Calculated properties

Calculations on the vanadium chromium boride VCr3B2 (Fmm2) (under uniaxial strain of -0.8% in the [001] direction) with PBEsol yield a V/N of 9 A^3/atom.

With PBEsol, we obtain for MnIr2 intermetallic (Cmmm) (under uniaxial strain of +3.6% in the [010] direction) a V/N of 14 A^3/atom.

Calculations on Sc3CPb (Pm-3m) with LDA yield a V/N of 18 A^3/atom.

Calculations on TaSnSSe3 (P3m1) with rVV10 yield a V/N of 24 A^3/atom.

With SOGGA11, we obtain for Co4Ni2Pt3 intermetallic (C2/m) a V/N of 13 A^3/atom.

With PBEsol, we obtain for Ti3Nb3W2Al4 intermetallic (I4/mmm) a V/N of 16 A^3/atom.

Calculations on SrZrSi2O7 (C2) (+1% biaxial strain in the (001) plane) with PET-OMAD-S (machine-learned potential) yield a V/N of 13 A^3/atom. Measurements on unstrained SrZrSi2O7 (P21/c) find a volume of 13.28 Å³/atom (295 K, diffraction).

Calculations on the tungsten niobium carbide WNbC2 (Pmm2) with HSE06 yield a V/N of 11 A^3/atom.

With PBEsol, we obtain for In5NP2As2 (R3m) (pressure: 3 GPa) a V/N of 23 A^3/atom.

With AM05, we obtain for the lanthanum yttrium vanadium oxide LaYV2O8 (I-4m2) a V/N of 14 A^3/atom.

With r²SCAN, we obtain for ordered Ba0.75Sr0.25Sn2 (Pmn2_1) a V/N of 36 A^3/atom.

With revTPSS, we obtain for V2CO (R3m) a V/N of 9 A^3/atom.

With r2SCAN+rVV10, we obtain for RbK4F5 (C2/m) a V/N of 19 A^3/atom.

With HSEsol, we obtain for Mg2ZnC3N6 (C2/m) a V/N of 11 A^3/atom.

With PBEsol, we obtain for Hf2Zn3Ga intermetallic (Pmm2) a V/N of 16 A^3/atom.

Calculations on CaMgPH (P4/nmm) with TPSSh yield a V/N of 17 A^3/atom.

Calculations on Ag4Au2TaNbS8 (P-4m2) (-2% (001) biaxial strain) with SevenNet-0+D3(BJ) (machine-learned potential) yield a V/N of 25 A^3/atom.

Calculations on AuCuIn4 (P4/mmm) (+1% biaxial strain in the (110) plane) with HSE06 yield a V/N of 23 A^3/atom.

With PET-OMAD-S (machine-learned potential), we obtain for NaCl-type InSe a V/N of 25 A^3/atom.

Calculations on ZrNb3C2N2 (P4/mmm) with r2SCAN+SOC yield a V/N of 11 A^3/atom.

With r²SCAN, we obtain for the magnesium lead tin sulfide MgPb3SnS5 (R3m) a V/N of 24 A^3/atom.

Calculations on the aluminum tantalum oxide AlTaO4 (Cmmm) with revTPSS yield a V/N of 10 A^3/atom. Experimentally, AlTaO4 (C2/m) has a volume of 11.73 Å³/atom (diffraction).

With r²SCAN, we obtain for zinc-blende GaN a V/N of 11 A^3/atom. In experiments on GaN (P63mc), the volume is 11.52 Å³/atom (diffraction).

Calculations on the thallium lead gallium fluoride TlPbGaF6 (P3) with r²SCAN yield a V/N of 16 A^3/atom.

With SevenNet-0 (machine-learned potential), we obtain for Rb3LaCl6 (R-3) a V/N of 38 A^3/atom.

With PBEsol, we obtain for BaLaGa4 intermetallic (P6/mmm) a V/N of 25 A^3/atom.

With r²SCAN, we obtain for the iron cobalt palladium phosphide FeCoPd2P2 (P-4m2) a V/N of 13 A^3/atom.

Calculations on Na2AgTlBr3Cl3 (P1) with PET-OMAD-S (machine-learned potential) yield a V/N of 27 A^3/atom.

Calculations on ZrSiO4 (F-43m) with mBEEF yield a V/N of 23 A^3/atom. Experimentally, ZrSiO4 (I41/amd) has a volume of 10.88 Å³/atom (diffraction).

With LDA+U, we obtain for the lithium titanium nitride Li2TiN2 (P-3m1) (under uniaxial strain of -1.2% in the [1-100] direction) a V/N of 8 A^3/atom.

Calculations on Ca4AuCu intermetallic (I422) (-2% (001) biaxial strain) with HSE06 yield a V/N of 29 A^3/atom.

With HSE06, we obtain for ZnCd4S2Se3 (R3m) (-1% biaxial strain in the (0001) plane) a V/N of 26 A^3/atom.